Computed values

ordered GaAs₀.₄Sb₀.₆ (space group R3m, #160), biaxial ε_∥ = +0.75%, (0001) plane
functional: DFT-r2SCAN
a-axis length: 4.243 Å
lattice parameter c: 51.42 Å
volumetric mass density: 5.366 g/cm3
mean distance to the closest neighbouring atom: 2.543 Å
shortest Sb–neighbor distance in the first coordination shell: 2.619 Å
maximum first-shell bond length around antimony: 2.659 Å

C₄H₁₀Cl₂N₁₀Zn (space group C2/c, #15), under an applied pressure of 4 GPa
functional: r²SCAN+rVV10
a-axis length: 12.48 Å
lattice parameter b: 8.932 Å
lattice parameter c: 10.38 Å
volumetric mass density: 2.248 g/cm3
mean distance to the closest neighbouring atom: 1.244 Å
shortest Zn–neighbor distance in the first coordination shell: 1.975 Å
observed: C4H10Cl2N10Zn (C2/c): a = 13.358, b = 9.694, c = 10.999 Å (single crystal, 120 K, single-crystal X-ray diffraction, on the paper's own axes)

LaV₂O₆ (space group C2/m, #12)
functional: DFT-PBEsol
a-axis length: 10.73 Å
lattice parameter b: 3.807 Å
lattice parameter c: 6.889 Å
volumetric mass density: 4.116 g/cm3
mean distance to the closest neighbouring atom: 1.811 Å
cell angle beta (conventional cell): 105.0 °

C₁₀H₁₀O₄S₂ (space group P1̄, #2), under an applied pressure of 2 GPa
functional: HSE06+D3
a-axis length: 5.207 Å
lattice parameter b: 6.639 Å
lattice parameter c: 7.237 Å
volumetric mass density: 1.830 g/cm3
mean distance to the closest neighbouring atom: 1.171 Å
shortest H–neighbor distance in the first coordination shell: 1.017 Å
observed: C10H10O4S2 (P-1): a = 5.563, b = 6.931, c = 7.617 Å (single crystal, 296 K, single-crystal X-ray diffraction, on the paper's own axes)

Ta2Nb4As3Bi3 (space group Cm), -3% biaxial strain in the (100) plane
functional: DFT-r2SCAN
a-axis length: 13.27 Å
lattice parameter b: 3.500 Å
lattice parameter c: 10.56 Å
volumetric mass density: 11.13 g/cm3
mean distance to the closest neighbouring atom: 2.656 Å
shortest Nb–neighbor distance in the first coordination shell: 2.591 Å

GeH3F2NOS (space group P-1), at 0.5 GPa
functional: HSE06+D3
a-axis length: 5.528 Å
lattice parameter b: 6.839 Å
lattice parameter c: 7.194 Å
volumetric mass density: 2.430 g/cm3
mean distance to the closest neighbouring atom: 1.491 Å
⟨d⟩ from the Ge site to its 3 NNs: 1.515 Å

ordered In₀.₇₅Ga₀.₂₅Te, freestanding sheet
functional: DFT-r2SCAN
a-axis length: 4.270 Å
lattice parameter b: 7.405 Å
mean distance to the closest neighbouring atom: 2.736 Å
separation of the outermost nuclei along the surface normal: 5.532 Å
shortest Ga–neighbor distance in the first coordination shell: 2.636 Å
maximum first-shell bond length around gallium: 2.722 Å

β-quartz silica
functional: DFT-r2SCAN
a-axis length: 5.062 Å
lattice parameter c: 5.544 Å
volumetric mass density: 2.433 g/cm3
mean distance to the closest neighbouring atom: 1.609 Å
shortest O–neighbor distance in the first coordination shell: 1.609 Å
maximum first-shell bond length around oxygen: 1.609 Å
observed: a = 5.01, c = 5.47 Å (β-quartz), density 2.53 g/cm³ (β-quartz, high-temperature form)